Within PBE0, GeSnO3 in Pm-3m is found to have a calculated band-gap energy of 3.7 eV.

Within GW (G₀W₀@PBE), A-type La2O3 is found to have a calculated band-gap energy of 5.7 eV. Experiment gives La2O3 (P-3m1) a band gap of 6.0 eV.

Within DFT (r2SCAN), rock-salt NaH (+2% biaxial strain in the (001) plane, other dimensions held) is found to have a calculated band-gap energy of 4.3 eV.

Within LAK, Ga4O4TeSe in Cmmm is found to have a calculated band-gap energy of 0.0 eV.

Within DFT (PBEsol), Ga2Sb2PAs3 in Cm is found to have a calculated band-gap energy of 0.0 eV.

A 2D slab of As2STe2 was studied in HSE03, where its calculated band-gap energy equals 1.0 eV.

GeSi2N4 in R3m (at 2.5 GPa) was studied in DFT-LDA, where its calculated band-gap energy equals 2.6 eV.

Within DFT-LDA, ZnSnO2 in P4mm is found to have a calculated band-gap energy of 1.4 eV.

Within HSE06@PBE, ZnMg3O4 in Cmmm (+1.5% uniaxial strain along [100]) is found to have a calculated band-gap energy of 4.9 eV.

Within HSE06@PBE, PbCaF4 in R-3m (+2% biaxial strain in the (0001) plane, other dimensions held) is found to have a calculated band-gap energy of 6.0 eV.

CdBaPF in P4/nmm was studied in DFT (PBE), where its calculated band-gap energy equals 1.2 eV.

Within PBE+D3(BJ), Hf2SSe3 in P-3m1 (P-3m1 order with 25% unlike pairs) is found to have a calculated band-gap energy of 0.2 eV. As measured, Hf2SSe3 (alloy, P-3m1) has a band gap of 1.35 eV (300 K, optical absorption edge).

Within r2SCAN+SOC, Ga3Al5Au4 in P-42m is found to have a calculated band-gap energy of 0.0 eV.

Within DFT-LDA, cubic NbSrO3 (-0.5% biaxial strain in the (001) plane) is found to have a calculated band-gap energy of 0.0 eV.

A 2D slab of Hf3S4Se2 (+0.5% uniaxial strain in its plane, at right angles to a shortest lattice vector) was studied in PBE0@PBE, where its calculated band-gap energy equals 2.5 eV.

Within PW91, α-CsSnI3 in Pm-3m (+0.8% uniaxial strain along [001]) is found to have a calculated band-gap energy of 0.5 eV.

Mo3TiTe8 in Imm2 was studied in revTPSS, where its calculated band-gap energy equals 0.0 eV.

Within DFT (PBEsol), YTaO4 in P-4m2 is found to have a calculated band-gap energy of 2.4 eV. As measured, YTaO4 (phase not stated) has an optical gap of 5.0 eV (luminescence excitation spectrum).

TiZrO4 in I-4m2 (+3% biaxial strain in the (001) plane) was studied in AM05, where its calculated band-gap energy equals 2.0 eV. Experimentally, unstrained TiZrO4 (alloy, Pbcn) has a band gap of 3.65 eV (diffuse reflectance at room temperature).

Within hybrid DFT (HSE06), Hf2ZrTiN4 in Pmm2 is found to have a calculated band-gap energy of 0.0 eV.

Within DFT-LDA, ZnPbSSe in P3m1 (+1.5% uniaxial strain along [1-100]) (remark: doubtful: the gap is so narrow that the bands may be crossed or inverted) is found to have a calculated band-gap energy of 0.1 eV.

Within r2SCAN+rVV10, a 2D slab of WTe2 (+0.8% uniaxial strain in its plane, at right angles to a shortest lattice vector) is found to have a calculated band-gap energy of 1.1 eV.

ScP2S4I in P4/mmm (at 4.5 GPa) was studied in DFT (r2SCAN), where its calculated band-gap energy equals 0.0 eV.

Within DFT (PBEsol), SnBiBr in P3m1 is found to have a calculated band-gap energy of 0.0 eV.